Computed values

compound & symmetry & case & theory & remark & result & observed \\
\hline
Ba2CN2Br2 & C2/m & -1.5% biaxial strain in the (001) plane & LDA & - & orientationally averaged electronic relative permittivity ε$_{r}$,∞ 3.451; mean long-wavelength refractive index 1.858 & - \\
chalcostibite CuSbS$_{2}$ & Pnma & - & LDA & - & ΔE$_{f}$ -0.4 eV atom⁻¹ & formation enthalpy -126.9 kJ/mol, or -0.3288 eV/atom (powder, 298 K, EMF with a Cu+ solid electrolyte) \\
Hg2 Mg2 S1 Se1 Te2 & Cmm2 & - & PET-OMAD-S (machine-learned potential) & - & ΔE$_{f}$ -0.6 eV atom⁻¹ & - \\
Mg1 Rh1 Ru1 Zr1 & F-43m & - & PET-OMat-S (machine-learned potential) & - & incompressibility 147 GPa & - \\
Be1 K1 Sb1 & P-6m2 & - & HSE06 & - & Debye temperature from elastic constants 290.0 K & - \\
Au1 In1 Zn1 & F-43m & - & PET-OMAD-S (machine-learned potential) & - & v$_{L}$ (polycrystal) 3.054 km/s; polycrystalline shear wave velocity 1.010 km/s; Debye temperature from elastic constants 124.9 K & - \\
Cl6 Cu2 Sn1 & R-3 & - & PET-OMat-S+D3(BJ) (machine-learned potential) & - & elastic constant C$_{44}$ 8.46 GPa; polycrystalline Poisson's ratio ν (Hill average) 0.248 & - \\
B1 Ni2 Rh4 Ti2 & I4/mmm & - & r2SCAN & - & computed VBM–CBM gap 0.0 eV & - \\
Cs3Cu3As2 & R-3m & - & PET-OMat-S (machine-learned potential) & - & volume per atom 31 Å³/atom & - \\
S1 Te1 W1 & R3m & -1% biaxial strain in the (0001) plane & r2SCAN+D3(BJ) & - & computed min. direct gap 1.733 eV & - \\
Ag3 Al5 & Amm2 & - & MACE-MPA-0 (machine-learned potential) & without LO-TO splitting & maximum zone-center phonon frequency (no LO-TO splitting) 262 cm^-1 & - \\
Cu5 Si1 & P-62m & -2% uniaxial strain along [11-20] & r2SCAN & - & lowest zone-center optical phonon frequency (negative if imaginary) 106.3 cm^-1 & - \\
B2 Hf1 Ni2 & I4/mmm & - & PBEsol & - & N(E) within ~0.2 eV of E$_{F}$ 0.536 states/eV per atom; VRH shear modulus G 158.5 GPa; Young's modulus (Voigt–Reuss–Hill average) 394.6 GPa; elastic constant C$_{11}$ 403.8 GPa; elastic constant C$_{12}$ 190.6 GPa; elastic constant C$_{13}$ 166.2 GPa & - \\
Li2 Si1 Sr1 Te4 & I-42m & +2.4% biaxial strain in the (001) plane & r2SCAN & - & lowest zone-center optical phonon frequency (negative if imaginary) 52.65 cm^-1 & - \\
Al1 Ga1 In4 N6 & Pm & +1% uniaxial strain along [100] & HSE06 & - & computed min. direct gap 1.213 eV; ΔE vs. the undeformed cell 0.861 meV per atom; uniaxial stress (tension positive) 2.016 GPa & - \\
Hg4 S3 Se3 Zn2 & P3m1 & - & r2SCAN & - & elastic constant C$_{44}$ 14.85 GPa; polycrystalline Poisson's ratio ν (Hill average) 0.364; v$_{L}$ (polycrystal) 3.407 km/s; polycrystalline shear wave velocity 1.575 km/s; Debye temperature from elastic constants 179.6 K & - \\
Cd1 Rh1 & P2$_{1}$3 & - & PBEsol & - & volume per atom 16 Å³/atom & - \\
Al2 Se4 Zn1 & I-42m & -2% biaxial strain in the (110) plane & PET-MAD-S 1.6+D3(BJ) (machine-learned potential) & - & ΔE vs. the undeformed cell 6.732 meV per atom; avg. in-plane stress (+ = tension) -2.403 GPa & - \\
TaSn2S2Se4 & P3m1 & - & PBEsol & - & N(E) within ~0.2 eV of E$_{F}$ 0.312 states/eV per atom & - \\
Cu2 Ga1 S4 Sc1 & I-42m & - & PBEsol & - & lowest zone-center optical phonon frequency (negative if imaginary) 68.63 cm^-1 & - \\
ordered Ge$_{0.25}$Sn$_{0.75}$ & I-42d & - & r2SCAN & - & computed VBM–CBM gap 0.0 eV & - \\
C4 Cu1 Ga1 N4 & P-43m & -0.75% uniaxial strain along [111] & r2SCAN & without LO-TO splitting & maximum zone-center phonon frequency (no LO-TO splitting) 2285 cm^-1 & - \\
Co2 Nb1 Zn1 & Fm-3m & +2.4% biaxial strain in the (001) plane & HSE06 & doubtful & lowest zone-center optical phonon frequency (negative if imaginary) 172.6 cm^-1 & - \\
CaMgTl2I6 & Pm & - & r2SCAN+rVV10 & - & volume per atom 39 Å³/atom & - \\